First-principles data

Q: What does GGA-PBEsol give for VAgBeO₄ in I-4?
A: The CBM effective mass is 1.80 mₑ.

Task: estimate the GGA-PBEsol result for Sn₂CuAu₂Ni in Immm.
Answer: lowest optical phonon frequency at Γ (imaginary shown as negative) 53.73 cm^-1

Q: What does r²SCAN give for greenockite (cadmium(II) sulfide)?
A: The static dielectric constant κ is 9.
Experimentally, it has a static permittivity of 9.02 (300 K, for shear acoustic mode).

Task: estimate the SOGGA result for purple plague (gold dialuminide) in Fm-3m.
Answer: cell volume per atom 18 Å³/atom
In the lab, it shows a volume of 18.00 Å³/atom (diffraction).

Q: What does GGA-PBEsol give for BaSbAsO₆ in P312?
A: The shear modulus (VRH average) is 46.60 GPa, the Hill Young's modulus E_H is 121.5 GPa, the elastic stiffness coefficient c11 is 222.0 GPa, the elastic stiffness coefficient c12 is 100.2 GPa and the elastic stiffness coefficient c13 is 52.91 GPa.

Task: estimate the PET-OMat-S (machine-learned potential) result for Ir5Ni in P4/mmm.
Answer: cell volume per atom 14 Å³/atom

Task: estimate the AM05 result for Al₃Ru₄Ge in P4/mmm.
Answer: calculated bandgap energy 0.0 eV

Task: estimate the GGA-PBEsol result for CdAuCsSe₂ in Cmme.
Answer: directionally averaged hole effective mass (harmonic mean) 0.601 mₑ, shear modulus (VRH average) 7.95 GPa, Hill Young's modulus E_H 21.04 GPa, ν_H 0.324 and polycrystalline longitudinal sound velocity 2.138 km s⁻¹